Pt (Fm-3m): calculated and measured properties

C11
- calculated, WC: 343.1 GPa
- calculated, DFT (LDA): 374.4 GPa
- calculated, DFT-r2SCAN: 331.5 GPa
- calculated, revPBE: 290 GPa
- calculated, OFR2: 343 GPa
- calculated, PET-OMat-S (machine-learned potential): 277.2 GPa
- calculated, revPBE+D3: 361 GPa
- calculated, LAK: 248.3 GPa
- calculated, r2SCAN+rVV10: 346.4 GPa
- calculated, EAM (force field): 341.8 GPa
- calculated, DFT-PBEsol: 360.1 GPa
- calculated, MS2: 361 GPa
- calculated, SevenNet-0 (machine-learned potential): 279.9 GPa
- calculated, DFT-PBE: 308.6 GPa
- measured: 348.7 GPa (single crystal, 300 K, inelastic X-ray scattering)
- measured: 347 GPa (cubic, single crystal, 298 K)

Bulk modulus
- calculated, MACE-MPA-0 (machine-learned potential): 250.2 GPa
- calculated, DFT-PBE: 250 GPa
- calculated, OFR2: 282 GPa
- calculated, revTPSS: 291.1 GPa
- calculated, DFT (LDA): 308.5 GPa
- calculated, DFT-PBEsol: 290.2 GPa
- calculated, SevenNet-0 (machine-learned potential): 251.2 GPa
- calculated, DFT-r2SCAN: 272.8 GPa
- calculated, RPA, on the r2SCAN structure: 280 GPa
- calculated, LAK: 208 GPa
- calculated, vdW-DF2: 155.8 GPa
- calculated, PET-OMAD, Reuss's bound at 300 K, on a structure that the potential relaxed and DFT didn't: 258 GPa
- calculated, WC: 277.2 GPa
- calculated, revPBE+D3: 290 GPa
- measured: 278.3 GPa (298 K, isothermal)

Mean speed of sound
- calculated, DFT-r2SCAN: 1.74 km/s
- measured: 1.933 km/s (Debye average of CRC Handbook measured speeds)

C44
- calculated, PET-OMat-S (machine-learned potential): 79.71 GPa
- calculated, rev-vdW-DF2: 73.94 GPa
- calculated, DFT (LDA): 86.42 GPa
- calculated, rSCAN: 55.3 GPa
- calculated, WC: 81.64 GPa
- calculated, PBE+D3: 72.7 GPa
- calculated, DFT-PBE: 65.51 GPa
- calculated, rVV10: 54.93 GPa
- calculated, LAK: 33.97 GPa
- calculated, DFT-r2SCAN: 59.52 GPa
- calculated, RPBE: 57.2 GPa
- calculated, BEEF-vdW: 56 GPa
- calculated, DFT-PBEsol: 78.45 GPa
- calculated, PBE+rVV10L: 69.65 GPa
- measured: 76.5 GPa (fcc)

Superconducting temperature
- calculated, anisotropic Eliashberg theory in PBEsol: 1 K
- calculated, isotropic Eliashberg theory in PBEsol: 0.7 K
- calculated, PBEsol with spin–orbit coupling, by Allen and Dynes formula: 0.61 K
- calculated, r2SCAN, by McMillan's formula: 1.9 K
- calculated, isotropic Eliashberg theory in r2SCAN: 1.7 K
- calculated, PBEsol with spin–orbit coupling: 0.53 K
- calculated, anisotropic Eliashberg theory in r2SCAN: 2.1 K
- calculated, DFT-r2SCAN: 1.7 K
- calculated, r2SCAN, by Allen and Dynes formula: 1.9 K
- calculated, PBEsol with spin–orbit coupling, by McMillan's formula: 0.6 K
- measured: 0.0019 K (only powdered Pt superconducts)

Young's modulus
- calculated, SevenNet-0 (machine-learned potential): 132.8 GPa
- calculated, DFT-r2SCAN: 148.2 GPa
- calculated, LAK: 91.13 GPa
- calculated, TPSS: 167.4 GPa
- calculated, DFT-PBE: 155 GPa
- calculated, PBE+rVV10L: 164.3 GPa
- calculated, revPBE: 143.8 GPa
- calculated, PW91: 147 GPa
- calculated, optB88-vdW: 139.8 GPa
- calculated, AM05: 192.6 GPa
- calculated, WC: 182.1 GPa
- calculated, rSCAN: 138.8 GPa
- calculated, DFT (LDA): 194.6 GPa
- calculated, DFT-PBEsol: 185.2 GPa
- measured: 172 GPa (fcc)